Simulation summary

formula & symmetry & case & method & remark & longitudinal sound velocity v_l (polycrystalline) [km s⁻¹] & polycrystalline shear wave velocity [km s⁻¹] & Debye characteristic temperature from elastic data [K] & experimental value \\
\hline
γ′-Co₄N & - & - & SevenNet-l3i5 (machine-learned potential) & - & 5.760 & 2.408 & 372.1 & - \\
AlSb & F-43m & on the lattice of GaSb & PET-MAD-S 1.6+D3(BJ) (machine-learned potential) & - & 4.596 & 2.448 & 266.9 & unstrained AlSb (F-43m): longitudinal speed of sound = 4.91 km/s, transverse speed of sound = 2.84 km/s, Debye temperature = 294 K \\
Mg2Pb & Fm-3m & - & CHGNet 0.3.0 (machine-learned potential) & - & 2.489 & 0.407 & 45.68 & Debye temperature = 244 K \\
B3 MgO & - & - & MACE-MPA-0 (machine-learned potential) & - & 8.141 & 4.320 & 624.4 & MgO (periclase, Fm-3m): Debye temperature = 946 K (single crystal); MgO (rock salt, Fm-3m): longitudinal speed of sound = 9.71 km/s (polycrystal), transverse speed of sound = 6.049 km/s (300 K, Hill average from single-crystal constants, ultrasonic pulse) \\
HgS2 & Pa-3 & - & PET-MAD-S 1.6 (machine-learned potential) & doubtful: the cell is unstable against strain in DFT & 2.983 & 0.955 & 114.7 & - \\
L12 Pd₃Sn & No. 221 & - & PBE & - & 4.400 & 2.146 & 281.5 & - \\
Cu3Au-type TaIr₃ & - & - & MACE-MPA-0 (machine-learned potential) & - & 5.751 & 3.267 & 437.4 & - \\
SrSnO₃ & No. 221 & on the lattice of BaSnO3 & PET-OMAD-S (machine-learned potential) & - & 6.157 & 3.670 & 501.3 & - \\
SnS & No. 225 & on the lattice of SnSe & r2SCAN & - & 3.899 & 2.358 & 258.0 & unstrained SnS (Pnma): longitudinal speed of sound = 3715 m/s (ultrasonic pulse echo), transverse speed of sound = 1701 m/s (ultrasonic pulse echo); unstrained SnS (phase not stated): Debye temperature = 270 K (80 K) \\
CuAu-ordered GaAlN2 & P-4m2 & - & PBE & - & 8.445 & 4.882 & 721.1 & - \\
antiperovskite Yb₃SnO & - & - & MACE-MPA-0 (machine-learned potential) & - & 3.784 & 2.353 & 275.6 & - \\
CSiO₄ & No. 216 & - & MACE-MPA-0+D3(BJ) (machine-learned potential) & - & 11.40 & 5.722 & 804.7 & - \\
In3P2As & C2221 & - & GFN1-xTB (tight binding) & - & 4.288 & 2.074 & 231.2 & - \\
RuCoCuAl & No. 216 & - & MACE-MPA-0 (machine-learned potential) & - & 5.729 & 2.890 & 414.0 & - \\
cubic perovskite PbSnO₃ & - & - & PBE & - & 5.338 & 3.003 & 412.2 & - \\
Ba₂BiNbO₆ & No. 225 & - & MACE-MPA-0 (machine-learned potential) & - & 5.306 & 2.551 & 334.7 & - \\
Zn₄WO₇ & No. 216 & - & PET-MAD-S 1.6 (machine-learned potential) & - & 5.812 & 2.444 & 350.6 & - \\
LiInCo4Se8 & F-43m & - & PBEsol & - & 4.474 & 2.280 & 285.1 & - \\
Ba2HfTiO6 & Fm-3m & - & SevenNet-l3i5 (machine-learned potential) & - & 6.352 & 3.662 & 502.8 & - \\
In₄NPAs₂ & No. 1 & P1 order with 58% unlike pairs & PET-OMat-S (machine-learned potential) & - & 4.227 & 2.286 & 260.0 & - \\
MgFe2O4 & Fd-3m & - & CHGNet 0.3.0 (machine-learned potential) & not the ground state & 6.252 & 3.165 & 472.9 & - \\
rocksalt InN & - & - & PBE & - & 5.898 & 3.419 & 477.8 & InN (P63mc): Debye temperature = 660 K (298 K) \\
rocksalt ZrN & - & - & CHGNet 0.3.0 (machine-learned potential) & - & 6.319 & 2.598 & 379.4 & Debye temperature = 515 K (B1, calorimetric, computed per mole of metal atoms, not per mole of all atoms, low-temperature specific heat) \\
Heusler TiAlRu2 & Fm-3m & - & PET-OMAD-S (machine-learned potential) & - & 6.267 & 3.380 & 470.3 & - \\
half-Heusler VRuSb & - & - & PET-OMat-S+D3(BJ) (machine-learned potential) & - & 5.066 & 2.253 & 289.9 & - \\
V₄CN₃ & No. 221 & - & GFN1-xTB (tight binding) & - & 6.872 & 3.706 & 605.2 & - \\
α-Ta & - & at 2 GPa & EAM (force field) & - & 4.164 & 2.014 & 257.9 & Ta (Im-3m) at ambient pressure: longitudinal speed of sound = 4159 m/s (293 K), transverse speed of sound = 2.09 km/s; Ta (bcc, Im-3m) at ambient pressure: Debye temperature = 230 K (calorimetric) \\
TiAl₃ & No. 221 & on the lattice of HfAl3 & MACE-MPA-0 (machine-learned potential) & - & 6.400 & 3.826 & 491.3 & unstrained TiAl3 (I4/mmm): Debye temperature = 681 K (single crystal, 295 K, from elastic constants, ultrasonic velocities) \\
Zn₄TeO₇ & No. 216 & - & MACE-MPA-0 (machine-learned potential) & - & 5.703 & 2.647 & 370.0 & - \\
B20 CoGe & No. 198 & - & LDA & - & 5.870 & 3.188 & 465.8 & Debye temperature = 403 K (calorimetric, T^3 term of the low-temperature heat capacity) \\
SrPbO₃ & No. 221 & on the lattice of SrTiO3 & PBE & - & 7.040 & 3.307 & 480.8 & - \\
Al₃NiN & No. 221 & - & SevenNet-l3i5 (machine-learned potential) & - & 8.627 & 3.848 & 566.7 & - \\